Calculated properties

1. free-standing (001) slab of polar orthorhombic (Pca21) HfO2 with 4 cation layers, polar axis c, 1×2 cell, with 1 × (O²⁻ added on the positive face and O²⁻ taken off on the negative face) per 52 Å² cell, faces named by its polarization as cut: one-shot HSE06 on r2SCAN+rVV10 orbitals and geometries (remark: not checked against measurements) energy of the crystal that it was cut from relative to the bulk monoclinic (P21/c) phase 71.9 meV per cation
2. elementary reaction Ti(CH3C(CH2)CH3)I3* → TiI3* + CH3C(CH2)CH3* on the Al termination of Al3Ti(110): optB88-vdW//rev-vdW-DF2 (remark: this method puts whole depositions too far uphill) reaction energy (each species adsorbed separately) -0.14 eV
3. a-SiCN:H with 39 at.% H (modeled as Si36N22C28H54), reaction Si-N + H2S → Si-SH + H-N of one molecule with one Si-N bond, at one 1.81 Å bond picked as typical, with the attacked Si bonded to 1 H, 1 N and 2 C, and the leaving N to 3 Si at angles of 109° and 123° to the bond: transition-state theory on r2SCAN+rVV10 (remark: not checked against measurements; the glass is a bond-switching model; may be several orders of magnitude too high; no tunnelling or back reaction) log10 of the rate constant in s⁻¹ (once the molecule is beside the bond, 25 °C) -7.2
4. F* on Si/Ti-terminated Ti5Si3(0001): RPBE//rev-vdW-DF2 (remark: the same calculation in rev-vdW-DF2 missed its lab check; its magnetic state may differ from rev-vdW-DF2's; the program warned about an electronic state) adsorption energy (negative if bound) -5.81 eV, formation energy (against HF(g) and H2(g)) -2.13 eV
5. freestanding HfO2 membrane with (-111) faces and 6 cation layers, derived from the monoclinic P21/c polymorph, bare, doped with 1 Nb for Hf and 1 N for O per 44 Å² cell, dopants in the second cation layer: LDA on r2SCAN+rVV10 geometries (remark: not checked against measurements) solution energy (taking up monoclinic NbON and giving off monoclinic HfO2) 0.413 eV per Nb, change on doping in the vacuum-level step (face near the dopants minus far face) 0.14 eV
6. Al7ScN8 (Cm), germanium substituting for aluminum, an ordered alloy, on the 2a site with 4 N neighbours at a mean 1.91 Å, in the growth that favours it most, with chemical potentials relative to the elements of 0 eV for Ge and -2.23 eV for Al: r2SCAN with HSE06 band edges (remark: the host itself is unstable; the chemical potentials are unsure; the defect may not keep this charge in a larger cell; an unsure finite-size correction; not checked against measurements) formation energy with Fermi level at valence band top (charge -3) 17.47 eV, formation energy with Fermi level at valence band top (charge -4) 23.45 eV
7. amorphous InGaZnO4 of low density (4.75 g/cm³), In atom (neighbours O at 2.08, 2.15, 2.17, 2.35 and 2.46 Å; nearest metal Ga at 2.96 Å; 2.09 Å from the defect) with the most spin in its sphere at an O vacancy (charge +1; the missing O was bonded to 2 In, 1 Ga and 1 Zn; nearest metals Ga at 2.1 Å, In at 2.1 Å, Zn at 2.6 Å, In at 2.6 Å and Zn at 3.5 Å): HSE06 on r2SCAN geometries (remark: a learned potential made the glass; this form is never the stable one in HSE06) net s spin on the atom (in its PAW sphere) 0.078 electrons, net p spin on the atom (in its PAW sphere) 0.036 electrons, net d spin on the atom (in its PAW sphere) 0.009 electrons
8. NiSi (Pnma): r²SCAN lattice constant a 5.109 Å, lattice constant b 3.343 Å, lattice constant c 5.572 Å [observed: a = 5.178, b = 3.331 Å (orthorhombic Pnma, Pnma setting, powder XRD, on the paper's own axes)]
9. bismuth grain-boundary diffusion along the CSL Σ5 (310)[001] symmetric tilt boundary in face-centred cubic copper: RPBE (remark: the same calculation in r2SCAN missed its lab check; may depend on the cell's width) migration barrier of the Bi interstitial or interstitialcy (along [001]) 1.11 eV, migration barrier of the Bi interstitial or interstitialcy (along [1-30]) 1.28 eV
10. gas-phase dissociation AlH2Ph → AlH2 + Ph: CCSD(T)//ωB97X-D3(BJ) (remark: not checked against measurements) bond dissociation energy at 0 K 4.02 eV
11. (110) surface of α-PdCl2, reaction Pd* + 2 Cl* + CO(g) → Pd vacancy + PdCl2(CO)(g) at a top Pd atom (originally bonded to 4 Cl), 1.55 nm² cell: RPBE//r2SCAN+rVV10 (remark: not checked against measurements) overall reaction energy per atom removed 0.81 eV
12. polar orthorhombic (Pca21) Hf0.5Zr0.5O2 with V on 6.25% of the cation sites and N on 3.12% of the anion sites, stress-free, one quasi-random Hf15Zr15V2O62N2 cell: HSE (remark: not checked against measurements) Hill bulk modulus 185 GPa, Hill shear modulus 100 GPa
13. perovskite-phase SrTiO3 with Ba occupying 4 of the Sr sites in 8 formula units, one quasi-random cell, (001) film clamped to the lattice of SrVO3, space group P42mc, pseudocubic axes a ≤ b: GGA-PBEsol (remark: the same calculation in r2SCAN+rVV10 missed its lab check; for one orientation of the dopants; the cell is polar, so this may be a frozen ferroelectric's response; r2SCAN+rVV10 missed a lab check of how strain shifts anatase's soft mode; omits the quantum motion that keeps real SrTiO3 non-polar) soft-mode frequency along a 174 cm-1, soft-mode frequency along b 174 cm-1, soft-mode frequency along c 162 cm-1, soft-mode share of the ionic permittivity along a 0.11, soft-mode share of the ionic permittivity along b 0.11, soft-mode share of the ionic permittivity along c 0.47
14. gas-phase reaction V(NEtMe)4 → V(NHMe)(NEtMe)3 + C2H4: PBE0-D3(BJ) (remark: not checked against measurements) activation enthalpy at 298 K (one step) 262.8 kJ/mol, activation entropy at 298 K and 1 bar (one step) -5 J/(mol K)
15. H-covered Si(110), reaction H* + H* → H2(g) (recombinative desorption) at two top atoms that surface each other across a trough (Si-H and Si-H), 1.25 nm² cell: HSE06-D3(BJ)//r2SCAN+rVV10 (remark: r2SCAN+rVV10 missed its lab check on barriers) activation barrier 2.35 eV, reverse barrier (from the adsorbed products) 0.08 eV
16. 4H-SiC (P63mc), tellurium substituting for carbon, 4H polytype, quasi-cubic (k) C site, neutral, averaged over directions: HSE06 (partly with r2SCAN force constants) + T-matrix and Boltzmann transport (remark: the same calculation in r2SCAN missed its lab check; from a small supercell, whose images affect the defect strongly) lattice thermal conductivity at 300 K (1e17 defects/cm³) 463 W/(m K), lattice thermal conductivity at 300 K (1e18 defects/cm³) 421 W/(m K), lattice thermal conductivity at 300 K (1e19 defects/cm³) 309 W/(m K), lattice thermal conductivity at 300 K (1e20 defects/cm³) 140 W/(m K)
17. gaseous C2H5Cl, name: chloroethane: binary-encounter-Bethe (BEB) theory on Hartree-Fock orbitals with an ωB97M-V threshold (remark: not checked against measurements) total electron-impact ionization cross section at 100 eV 8.54 Å², total electron-impact ionization cross section at 200 eV 6.68 Å², total electron-impact ionization cross section at 500 eV 3.87 Å², total electron-impact ionization cross section at 1000 eV 2.33 Å²
18. ZrN (Fm-3m), in tension along [100], other stresses relaxed: GGA-PBEsol (remark: past the first instability in r2SCAN) true tensile stress (at 10% tensile strain) 30.8 GPa, true tensile stress (at 12.5% tensile strain) 31.5 GPa, true tensile stress (at 15% tensile strain) 30.8 GPa
19. the gas-phase dissociation In(OiPr) → In + OiPr: B2GP-PLYP-D3(BJ)//ωB97X-D3(BJ) (remark: not checked against measurements) bond dissociation energy at 0 K 3.60 eV
20. the reaction PH2* → PH* + H* on Si-terminated MnP-type RhSi(011) (axes b < a < c): RPBE//rev-vdW-DF2 activation barrier from the adsorbed reactant 0.45 eV
21. alpha-quartz SiO2 (P3221), B on Si's site next to Ge on Si's site, charge 0, spin 1/2, about C1 symmetry, nucleus: Si with 4 O at 1.61 to 1.62 Å, 3.65 Å from the atom with the most spin: r2SCAN on HSE06 geometries net spin on the atom (in its Voronoi cell) 0.000 electrons
22. the 180° domain wall on (110) in tetragonal PbTiO3, at -2% biaxial strain across the polar axis: HSE06 on r2SCAN+rVV10 geometries (remark: not checked against measurements; may not be converged with the cell's length) barrier for the whole wall to move one step 374.5 mJ/m²
23. wurtzite ZnO (P63mc), hydrogen substituting for oxygen, charge +1, no free-carrier scattering, 1e20 defects/cm³, 300 K, relaxation-time approximation: HSE06 (partly with r2SCAN force constants) + T-matrix and Boltzmann transport (remark: the same calculation in r2SCAN missed its lab check on dopants that give free carriers; the defect's scattering is probably a little low; rough, as an atom is too loosely held to be harmonic) phonon frequency (below which 50% of the heat is carried) 2.4 THz, phonon mean free path (below which 50% of the heat is carried) 40 nm
24. In2O3 (amorphous), In atom (bonded to 6 O; 3.79 Å from the defect) at an O vacancy (charge 0; the missing O was bonded to 4 In; nearest metals In at 1.6 Å, In at 1.8 Å, In at 2.4 Å, In at 2.5 Å and In at 3.7 Å): HSE06 on r2SCAN geometries (remark: such values missed their lab check, which had only other elements; a learned potential made the glass) quadrupole coupling C_Q of ¹¹⁵In 162 MHz